DFT results

crystal & space group & system & theory & result & expt. \\
\hline
K₂CuNbS₄ & #70 & - & r2SCAN & formation energy from the elements -1.25 eV per atom & - \\
pyrite-type nickel diselenide & #205 & - & LDA & longitudinal acoustic velocity (vL) 5.13 km/s; shear-wave speed 2.70 km/s; ΘD 356 K & Debye temperature = 297 K (calorimetric, near 0 K, from T^3 law) \\
chalcopyrite lithium indium telluride & - & using the r2SCAN-rVV10 relaxed structure & G₀W₀@r2SCAN & theoretical smallest direct band-gap energy Eg,dir 2.75 eV & band gap = 1.5 eV (tetragonal, direct) \\
Li2MoO4 & R-3 & - & rVV10 & theoretical smallest direct band-gap energy Eg,dir 4.24 eV & - \\
rock-salt barium sulfide & #225 & - & vdW-DF3-opt2 & incompressibility 46 GPa & bulk modulus = 55.1 GPa (high-pressure X-ray diffraction) \\
GaNb4S8 & F-43m & - & revPBE+D3 & lattice parameter a 9.849 angstrom & a = 9.985 Å (293 K, diffraction) \\
CsCl-type CsI & Pm-3m & - & vdW-DF2 & elastic constant C33 23.9 GPa; elastic constant C44 6.0 GPa; elastic constant C66 6.0 GPa & C44 = 6.2 GPa (cesium chloride, single crystal) \\
iodine monochloride & #14 & - & r2SCAN+rVV10, corrected for spin-orbit coupling & formation energy from the elements -0.26 eV per atom & formation enthalpy = -8.4 kcal/mol, or -0.182 eV/atom (298 K) \\
CaC2-type potassium superoxide & - & - & LDA & magnetic moment 0.33 μ_B/atom & - \\
chalcopyrite CuGaTe2 & I-42d & - & HSE06 & elastic constant C33 75.7 GPa; elastic constant C44 36.1 GPa; elastic constant C66 35.8 GPa & - \\
gallium antimonide & - & - & r2SCAN & atomisation energy per atom 2.91 eV per atom & cohesive energy = 584 kJ/mol (zincblende, 298 K, atomization enthalpy from thermochemical data) \\
K2Mg(CO3)2 & R-3m & - & PBE0 & formation energy from the elements -1.97 eV per atom & - \\